DFT results

LDA run on InCrO3 [R3c], +2% biaxial strain in the (11-20) plane finished: largest spin moment on one atom = 3.033 μB; vs measured: unstrained InCrO3 (Pnma): ordered moment 2.5 μB (for Cr, 1.5 K, neutron powder diffraction)